Calculated properties

At the DFT (LDA) level, AlB2-type CrB2 (uniaxial strain ∥ [0001]: -0.5%) shows a calculated band gap E_g of 0.00 eV. Experimentally, unstrained CrB2 (P6/mmm) has a band gap of 0 eV (a metal, no gap). According to DFT-PBEsol, Sr4Zn8SnGeSi6 (space group I-42m) (at 2.5 GPa) has a V/N of 18.8 Å^3/atom. According to DFT-HSE06, PbSnBeMgP4 (space group Aem2) has a calculated band gap E_g of 0.95 eV. According to DFT-HSE06, ZnHgSeTe (space group P1) (ordered, space group P1, 58% unlike pairs) has a ΔH_f of -0.50 eV/atom.